When ZrSnS2Se2 [P3m1] is calculated with PBE+D3(BJ), the a-axis length is 3.726 angstrom and the unit-cell edge length c is 11.86 angstrom.
We ran DFT-PBE on the V(Al) (q = 0) defect (site 5 of 5) in Al5NbTi2 [Pmm2, No. 25] (32-atom simulation cell, -3% equibiaxial strain parallel to (100), a {100} plane of the underlying tetragonal lattice) and found that its mean outward NN displacement Δr around the defect is -0.020 angstrom and its greatest distance moved by any host atom is 0.088 angstrom.
When the (11-20) CuCo surface [P-6m2, No. 187] (12.3 Å slab) is calculated with DFT-PBEsol, the DOS within ~0.2 eV of EF is 1.110 states/eV per atom, the electron spin polarization in an energy window around EF is -66.70 % and the largest local spin magnetic moment μ_spin is 1.814 Bohr magnetons.
We ran DFT-PBEsol on the V(W) (q = 0) defect in body-centered cubic W (pure-element reservoirs, 32-atom supercell) and found that its defect formation energy is 3.5 eV. When W (Im-3m) is measured, the vacancy formation energy is 3.76 eV (give or take 0.39, from 300 to 3,633 K, by positron annihilation).
We ran DFT-r2SCAN on ScLuGeSiO7 [P1, No. 1] and found that its mean interatomic distance between lutetium and its 6 nearest neighbouring atoms is 2.243 angstrom.
We ran MACE-MPA-0 (machine-learned potential) on the As(Si) defect (site 4 of 4) in ordered Zr0.5Ti0.5Si2 [Amm2, No. 38] (substituted fraction x = 1/20) and found that its substitution energy is 0.1 eV.
We ran DFT-PBE on the (001) ordered NiGe0.5Si0.5 surface [P21, No. 4] (4.6 Å slab) and found that its work function Φ is 4.6 eV.
We ran rev-vdW-DF2 on the Se(i) (q = 0) defect in ordered WSe1.75Te0.25 [P3m1, No. 156] (pure-element reservoirs, 36-atom supercell) (remark: doubtful: it includes the strain energy of another functional's geometry) and found that its defect formation energy is 2.6 eV.
When In2Ga3ScN6 [Pm] is calculated with MACE-MPA-0 (machine-learned potential), the average volume per atom is 14 Å3/atom.
We ran r²SCAN+SOC on the Sb(Si) defect (site 3 of 3) in MoSi3C4 [P3m1, No. 156] (substituted fraction x = 1/12) (remark: doubtful: it includes the strain energy of another functional's geometry) and found that its substitution energy is 3.4 eV.
We ran PBEsol+D3 on a sheet of InGaS2 [R3m] (2 layers) and found that its energy of cleavage is 0.3 J m-2.
We ran DFT-PBEsol on the (100) In4CuAg surface [I422, No. 97] (10.2 Å slab) and found that its work function Φ is 4.1 eV.
When the (110) surface of Fe2CoPd [P4/mmm] (7.8 Å film) is calculated with DFT (LDA), the work function Φ is 4.8 eV.
When ScLu3Gd4O12 [P-1, No. 2] is calculated with DFT-PBE (remark: doubtful), the electron band mass is 6.60 mₑ.
We ran DFT-PBE on the V(W) (q = 0) defect in ordered W0.5Mo0.5N [Pmm2, No. 25] (simulation box of 32 atoms) and found that its DOS within ~0.4 eV of EF is 0.436 states/eV per atom.
We ran HSE06@PBE on a 2D sheet of ZrSSe [C2/m, No. 12] (2-layer stack) and found that its VBM depth below vacuum is 6.3 eV.